- 2H-WSe2, +0.75% biaxial strain in the (0001) plane: LDA hole effective mass (harmonic mean over directions) 0.777 m0 [experiment: WSe2 (monolayer, P63/mmc): hole mass = 0.45 m_e (monolayer, temperature dependence of Shubnikov-de Haas oscillation amplitude)]
- MgLiP (P-62m): PBE c13 22.02 GPa, c33 148.7 GPa, c44 33.54 GPa
- beta-GaSe: HSE06 computed E_g^dir 1.746 eV [experiment: smallest direct gap = 1.97 eV (powder, diffuse reflectance)]
- Pt2Ni2GeSi3 (Pm): PET-OMat-S (machine-learned potential) E_f -0.52 eV per atom
- LaCuS2 (P21/c): PET-OMat-S+D3(BJ) (machine-learned potential) V/N 19.8 Å³ per atom [experiment: volume = 20.70 Å³/atom (diffraction)]
- MgSnO3 (R32): PBEsol E_f -2.15 eV per atom
- MnZn3SeTe3 (Amm2), at 4 GPa: TASK net spin moment 0.62 μB per atom
- LiGaSe2 (R3m): PET-OMAD-S (machine-learned potential) bulk elastic modulus 36 GPa